Calculated properties

When ScAlO3 (space group P3m1, No. 156) is calculated with MACE-MPA-0 (machine-learned potential), the VRH shear modulus G is 51.72 GPa, the Young's modulus (Voigt–Reuss–Hill average) is 129.5 GPa, the c11 is 293.0 GPa, the c12 is 98.28 GPa, the c13 is 20.15 GPa and the c33 is 87.21 GPa. Experiment gives ScAlO3 (perovskite, Pnma) a shear modulus of 140 GPa (isotropic aggregate value). When In2BP2As (space group Imm2, No. 44) is calculated with GGA-PBEsol, the VRH shear modulus G is 44.66 GPa, the Young's modulus (Voigt–Reuss–Hill average) is 113.0 GPa, the ν (Hill average) is 0.266, the theoretical Vickers hardness (Hv, empirical model) is 6.744 GPa and the polycrystalline longitudinal elastic wave velocity vl is 5.276 km/s. We ran PET-OMat-S (machine-learned potential) on Al4Au4TaBa (space group P4mm, No. 99) and found that its VRH shear modulus G is 9.38 GPa, its Young's modulus (Voigt–Reuss–Hill average) is 27.08 GPa, its c11 is 103.6 GPa, its c12 is 65.90 GPa, its c13 is 72.33 GPa and its c33 is 100.5 GPa. When W5Ti2 (space group Fmmm, No. 69) is calculated with PET-OMAD-S (machine-learned potential), the VRH shear modulus G is 76.14 GPa, the Young's modulus (Voigt–Reuss–Hill average) is 205.3 GPa, the ν (Hill average) is 0.348, the polycrystalline longitudinal elastic wave velocity vl is 4.618 km/s, the transverse elastic wave velocity in the polycrystal is 2.227 km/s and the Debye temperature from elastic constants is 297.8 K. When AlGaPSb (space group R3m, No. 160) is calculated with MACE-MPA-0 (machine-learned potential), the VRH shear modulus G is 29.60 GPa, the Young's modulus (Voigt–Reuss–Hill average) is 77.14 GPa, the c11 is 108.9 GPa, the c12 is 45.39 GPa, the c13 is 39.59 GPa and the c33 is 120.0 GPa. When ScAlN2 (space group P4/mmm) (at 6 GPa) is calculated with GGA-PBE, the VRH shear modulus G is 180.1 GPa, the Young's modulus (Voigt–Reuss–Hill average) is 431.3 GPa, the c11 is 499.2 GPa, the c12 is 76.42 GPa and the c13 is 141.3 GPa. We ran r²SCAN on rock salt indium(III) nitride (space group Fm-3m, No. 225) and found that its VRH shear modulus G is 106.3 GPa, its Young's modulus (Voigt–Reuss–Hill average) is 267.8 GPa, its c11 is 289.1 GPa, its c12 is 134.0 GPa and its c44 is 131.3 GPa. We ran PBE+D3 on t-tellurium and found that its VRH shear modulus G is 22.39 GPa, its Young's modulus (Voigt–Reuss–Hill average) is 55.71 GPa, its c11 is 56.14 GPa, its c12 is 11.99 GPa, its c13 is 33.16 GPa and its c33 is 77.95 GPa. Experimentally, it has a shear modulus of 15.7 GPa (A8), a Young's modulus of 43 GPa (trigonal), a C11 of 34.4 GPa (single crystal), a C12 of 8.45 GPa (single crystal), a C13 of 25.7 GPa (trigonal, single crystal, 298 K) and a C33 of 72.2 GPa (single crystal, 295 K, sound velocity). When MgHg3Se4 (space group Pm) is calculated with GGA-PBEsol, the VRH shear modulus G is 13.44 GPa, the Young's modulus (Voigt–Reuss–Hill average) is 36.98 GPa, the ν (Hill average) is 0.376, the polycrystalline longitudinal elastic wave velocity vl is 3.130 km/s, the transverse elastic wave velocity in the polycrystal is 1.395 km/s and the Debye temperature from elastic constants is 153.7 K. We ran PET-OMAD-S (machine-learned potential) on ordered Ge1.5Si1.5N4 (space group P3, No. 143) and found that its VRH shear modulus G is 106.8 GPa, its Young's modulus (Voigt–Reuss–Hill average) is 271.3 GPa, its c11 is 340.2 GPa, its c12 is 126.4 GPa, its c13 is 115.8 GPa and its c33 is 375.3 GPa. We ran SevenNet-l3i5+D3(BJ) (machine-learned potential) on GaTlZnO4 (space group R3m, No. 160) and found that its VRH shear modulus G is 42.35 GPa, its Young's modulus (Voigt–Reuss–Hill average) is 116.0 GPa, its c11 is 198.8 GPa, its c12 is 120.5 GPa, its c13 is 117.7 GPa and its c33 is 219.8 GPa. When Li3BIn (space group Pm-3m, No. 221) is calculated with MACE-MPA-0 (machine-learned potential), the VRH shear modulus G is 16.34 GPa, the Young's modulus (Voigt–Reuss–Hill average) is 41.19 GPa, the c11 is 82.76 GPa, the c12 is 1.61 GPa, the c44 is 7.93 GPa and the ν (Hill average) is 0.260. When InAlO3 (space group Pm-3m) is calculated with MACE-MPA-0 (machine-learned potential), the VRH shear modulus G is 76.20 GPa, the Young's modulus (Voigt–Reuss–Hill average) is 194.7 GPa, the c11 is 238.7 GPa, the c12 is 99.76 GPa, the c44 is 81.04 GPa and the ν (Hill average) is 0.278. We ran SevenNet-l3i5 (machine-learned potential) on GeMn2O4 (space group Fd-3m, No. 227) (remark: not the ground state) and found that its VRH shear modulus G is 52.10 GPa, its Young's modulus (Voigt–Reuss–Hill average) is 140.9 GPa, its c11 is 212.4 GPa, its c12 is 132.6 GPa and its c44 is 62.29 GPa. When ordered Hg0.5Zn0.5Se (space group P3m1, No. 156) is calculated with Stillinger-Weber (force field), the VRH shear modulus G is 23.02 GPa, the Young's modulus (Voigt–Reuss–Hill average) is 61.15 GPa, the c11 is 99.98 GPa, the c12 is 47.06 GPa, the c13 is 38.73 GPa and the c33 is 87.14 GPa. When Al2Ru (space group I4/mmm, No. 139) is calculated with GGA-PBE, the VRH shear modulus G is 122.1 GPa, the Young's modulus (Voigt–Reuss–Hill average) is 294.3 GPa, the c11 is 286.0 GPa, the c12 is 107.7 GPa, the c13 is 108.4 GPa and the c33 is 276.1 GPa. We ran PET-MAD-S 1.6 (machine-learned potential) on RuTaCN (space group P4/mmm, No. 123) and found that its VRH shear modulus G is 67.58 GPa, its Young's modulus (Voigt–Reuss–Hill average) is 188.7 GPa, its c11 is 400.4 GPa, its c12 is 345.1 GPa, its c13 is 171.3 GPa and its c33 is 542.2 GPa. When SnZn2SiO6 (space group P21/c, No. 14) is calculated with SevenNet-0 (machine-learned potential), the VRH shear modulus G is 93.86 GPa, the Young's modulus (Voigt–Reuss–Hill average) is 243.1 GPa, the ν (Hill average) is 0.295, the polycrystalline longitudinal elastic wave velocity vl is 7.197 km/s, the transverse elastic wave velocity in the polycrystal is 3.880 km/s and the Debye temperature from elastic constants is 599.5 K. When Zn2Hg2S3Se (space group Pm, No. 6) is calculated with Stillinger-Weber (force field), the VRH shear modulus G is 24.31 GPa and the Young's modulus (Voigt–Reuss–Hill average) is 65.56 GPa. We ran PET-MAD-S 1.6 (machine-learned potential) on In2CaLi (space group F-43m, No. 216) and found that its VRH shear modulus G is 4.66 GPa, its Young's modulus (Voigt–Reuss–Hill average) is 13.42 GPa, its c11 is 39.59 GPa, its c12 is 36.34 GPa, its c44 is 9.11 GPa and its ν (Hill average) is 0.440. We ran SevenNet-l3i5 (machine-learned potential) on Ga4P3N (space group P-43m, No. 215) and found that its VRH shear modulus G is 31.64 GPa, its Young's modulus (Voigt–Reuss–Hill average) is 84.53 GPa, its c11 is 112.6 GPa, its c12 is 72.20 GPa, its c44 is 42.76 GPa and its ν (Hill average) is 0.336. We ran MACE-MPA-0 (machine-learned potential) on GaP (space group R-3m) and found that its VRH shear modulus G is 40.45 GPa, its Young's modulus (Voigt–Reuss–Hill average) is 104.6 GPa, its energy difference ΔE with respect to the zincblende phase is 125.2 meV/atom, its ν (Hill average) is 0.293, its theoretical Vickers hardness (Hv, empirical model) is 6.108 GPa and its polycrystalline longitudinal elastic wave velocity vl is 5.842 km/s. When GaP (F-43m) is measured, the shear modulus is 55.3 GPa (isotropic average of measured elastic constants), the Young's modulus is 140 GPa, the Poisson's ratio is 0.31 (single crystal), the Knoop hardness is 950 kgf/mm² (25 g load, orientation-dependent) and the longitudinal speed of sound is 6.3 km/s. We ran GGA-PBEsol on Mg2SSe (space group R-3m) and found that its VRH shear modulus G is 49.08 GPa, its Young's modulus (Voigt–Reuss–Hill average) is 119.9 GPa, its c11 is 136.7 GPa, its c12 is 39.12 GPa and its c13 is 39.43 GPa. When Sn2Hg4S4TeSe (space group Amm2, No. 38) is calculated with PET-OMAD-S (machine-learned potential), the VRH shear modulus G is 19.60 GPa, the Young's modulus (Voigt–Reuss–Hill average) is 52.84 GPa, the ν (Hill average) is 0.348, the polycrystalline longitudinal elastic wave velocity vl is 3.189 km/s, the transverse elastic wave velocity in the polycrystal is 1.539 km/s and the Debye temperature from elastic constants is 181.2 K. We ran PET-OMat-S (machine-learned potential) on ordered NiGe0.5Si0.5 (space group P21, No. 4) and found that its VRH shear modulus G is 32.80 GPa and its Young's modulus (Voigt–Reuss–Hill average) is 91.46 GPa. We ran RPBE on GaInAsSb (space group Pmm2, No. 25) and found that its VRH shear modulus G is 25.89 GPa and its Young's modulus (Voigt–Reuss–Hill average) is 64.50 GPa. We ran GGA-PBEsol on Hg6S5Se (space group P-4m2, No. 115) (lattice parameters set to Cd6S5Se values) (remark: doubtful) and found that its VRH shear modulus G is 12.58 GPa, its Young's modulus (Voigt–Reuss–Hill average) is 35.51 GPa, its c11 is 90.54 GPa, its c12 is 48.00 GPa, its c13 is 62.16 GPa and its c33 is 75.24 GPa. When ordered In0.5Ga0.5S (space group R3m, No. 160) (lattice parameters set to InGaSe2 values) is calculated with PBE+D3(BJ), the VRH shear modulus G is 11.12 GPa, the Young's modulus (Voigt–Reuss–Hill average) is 25.07 GPa, the c11 is 60.16 GPa, the c12 is 10.63 GPa and the c13 is 0.95 GPa. We ran PET-OMat-S (machine-learned potential) on Nb2Ta3TiC3 (space group Cm, No. 8) and found that its VRH shear modulus G is 97.27 GPa, its Young's modulus (Voigt–Reuss–Hill average) is 253.2 GPa, its ν (Hill average) is 0.301, its polycrystalline longitudinal elastic wave velocity vl is 5.638 km/s, its transverse elastic wave velocity in the polycrystal is 3.006 km/s and its Debye temperature from elastic constants is 415.6 K. When Al3RhN (space group Pm-3m) (on the lattice of Fe3RhN) is calculated with PET-OMat-S (machine-learned potential), the VRH shear modulus G is 68.25 GPa, the Young's modulus (Voigt–Reuss–Hill average) is 187.2 GPa, the c11 is 312.2 GPa, the c12 is 208.6 GPa, the c44 is 82.05 GPa and the ν (Hill average) is 0.372. When CdO (space group F-43m) is calculated with PET-OMat-S+D3(BJ) (machine-learned potential), the VRH shear modulus G is 16.76 GPa, the Young's modulus (Voigt–Reuss–Hill average) is 47.55 GPa, the c11 is 108.0 GPa, the c12 is 92.20 GPa and the c44 is 27.64 GPa. We ran r²SCAN on AlIn2P2As (space group P3m1, No. 156) and found that its VRH shear modulus G is 36.45 GPa, its Young's modulus (Voigt–Reuss–Hill average) is 93.28 GPa, its c11 is 125.6 GPa, its c12 is 45.48 GPa and its c13 is 38.30 GPa.